Calculations on CoFe<sub>2</sub>As (F-43m) with r2SCAN yield a largest atomic moment of 2.93 μB, a magnetisation of 1.51 T, a size of the spin polarisation at Fermi level of 58 % and a lead of parallel spins over the best other order of 150 meV per magnetic atom.

Calculations on Na4FeO2F3 (R-3m) with r2SCAN+U (remark: the magnetic order is undecided) yield a largest atomic moment of 4.05 μB, a magnetisation of 0.52 T and a lead of parallel spins over the best other order of 0.0 meV per magnetic atom.

When Co2FeO4 (spinel, Fd-3m) is measured, the saturation moment per atom is 0.14 μB (0 K). Calculations on Co2FeO4 (Imma) with r2SCAN+U yield a largest atomic moment of 3.98 μB, a magnetisation of 0.33 T and a lead of parallel spins over the best other order of -79 meV per magnetic atom.

With r2SCAN, we obtain for Co<sub>2</sub>CaSrO<sub>5</sub> (Pmmm) a largest atomic moment of 2.55 μB, a magnetisation of 0.00 T and a lead of parallel spins over the best other order of -254 meV per magnetic atom.

Calculations on MnZr(BO3)2 (R-3) with PBE yield a largest atomic moment of 4.23 μB, a magnetisation of 0.00 T and a lead of parallel spins over the best other order of -3 meV per magnetic atom.

With r2SCAN+U+rVV10, we obtain for Mn2RuBr7 (C2/m) a largest atomic moment of 4.55 μB, a magnetisation of 0.00 T and a lead of parallel spins over the best other order of -12 meV per magnetic atom.

Calculations on NiLiF<sub>3</sub> (P1) with r2SCAN+rVV10 (remark: the magnetic order is undecided) yield a largest atomic moment of 1.71 μB, a magnetisation of 0.00 T and a lead of parallel spins over the best other order of -12 meV per magnetic atom.

Calculations on AgCoS<sub>2</sub>O<sub>8</sub> (P-1) with r2SCAN+U yield a largest atomic moment of 2.64 μB and a magnetisation of 0.00 T.

With PBE, we obtain for Cr<sub>5</sub>CsTe<sub>4</sub>S<sub>4</sub> (C2/m) a largest atomic moment of 2.64 μB, a magnetisation of 0.11 T and a lead of parallel spins over the best other order of -6 meV per magnetic atom.

With r2SCAN+rVV10, we obtain for VCrS<sub>3</sub> (R3c) a largest atomic moment of 2.82 μB, a magnetisation of 0.68 T, a size of the spin polarisation at Fermi level of 100 % and a lead of parallel spins over the best other order of 1.6 meV per magnetic atom.

With r2SCAN+rVV10, we obtain for ReMn<sub>2</sub>O<sub>6</sub> (P4<sub>2</sub>/mnm) (remark: the magnetic order is undecided) a largest atomic moment of 3.32 μB, a magnetisation of 1.13 T, a size of the spin polarisation at Fermi level of 100 % and a lead of parallel spins over the best other order of 2 meV per magnetic atom.

Calculations on La3Mn4Sn4 (Immm) with r2SCAN yield a largest atomic moment of 4.05 μB, a magnetisation of 0.00 T, a size of the spin polarisation at Fermi level of 0.0 % and a lead of parallel spins over the best other order of -109 meV per magnetic atom.

With r2SCAN+U+rVV10, we obtain for Mn4NBr5 (P-3m1) (remark: the magnetic order is undecided) a largest atomic moment of 4.55 μB, a magnetisation of 0.00 T and a size of the spin polarisation at Fermi level of 0.0 %.

Calculations on OsCoZr<sub>2</sub> (Fm-3m) with r2SCAN yield a largest atomic moment of 1.57 μB, a magnetisation of 0.19 T, a size of the spin polarisation at Fermi level of 60 % and a lead of parallel spins over the best other order of 44 meV per magnetic atom.

With r2SCAN+rVV10, we obtain for CrAg<sub>2</sub>Cs<sub>2</sub>S<sub>4</sub> (P4<sub>2</sub>/mcm) (remark: the magnetic order is undecided) a largest atomic moment of 1.91 μB, a magnetisation of 0.10 T and a lead of parallel spins over the best other order of 1 meV per magnetic atom.

With r2SCAN+rVV10, we obtain for TcOCl<sub>2</sub>·2H<sub>2</sub>O (C2/m) a largest atomic moment of 0.37 μB, a magnetisation of 0.00 T and a lead of parallel spins over the best other order of -30 meV per magnetic atom.

Calculations on Ti<sub>2</sub>CoSr<sub>2</sub>O<sub>7</sub> (C2/c) with r2SCAN+U yield a largest atomic moment of 2.49 μB and a magnetisation of 0.22 T.

With r2SCAN, we obtain for Bi2Mn2Se5 (P-3m1) a largest atomic moment of 4.18 μB, a magnetisation of 0.00 T and a lead of parallel spins over the best other order of -237 meV per magnetic atom.

With r2SCAN, we obtain for NpAgBaN<sub>3</sub> (Cmcm) a largest atomic moment of 1.27 μB, a magnetisation of 0.00 T and a lead of parallel spins over the best other order of -20 meV per magnetic atom.

With r2SCAN, we obtain for Mo<sub>7</sub>Co<sub>5</sub>N<sub>12</sub> (R-3) (remark: the magnetic order is undecided) a largest atomic moment of 2.28 μB, a magnetisation of 0.15 T, a size of the spin polarisation at Fermi level of 30 % and a lead of parallel spins over the best other order of -19.1 meV per magnetic atom.

Calculations on Zr<sub>2</sub>YLa<sub>2</sub>Si<sub>4</sub> (Pc) with r2SCAN yield a largest atomic moment of 0.48 μB, a magnetisation of 0.11 T, a size of the spin polarisation at Fermi level of 23 % and a lead of parallel spins over the best other order of 12 meV per magnetic atom.

With r2SCAN, we obtain for MoFeCo4Ga2 (R-3m) a largest atomic moment of 3.03 μB, a magnetisation of 0.97 T, a size of the spin polarisation at Fermi level of 99 % and a lead of parallel spins over the best other order of 45 meV per magnetic atom.

With r2SCAN, we obtain for MnNiCuAl (F-43m) a largest atomic moment of 3.67 μB, a magnetisation of 0.96 T, a size of the spin polarisation at Fermi level of 22 % and a lead of parallel spins over the best other order of 68 meV per magnetic atom.

In the lab, UAsTe (I4/mmm) shows an ordered moment of 1.59 μB (for U, 4.2 K, neutron powder diffraction) and a saturation moment per atom of 0.43 μB (magnetization). Calculations on UAsTe (P4/nmm) with PBE yield a largest atomic moment of 2.19 μB, a magnetisation of 0.37 T, a size of the spin polarisation at Fermi level of 89 % and a lead of parallel spins over the best other order of 2 meV per magnetic atom.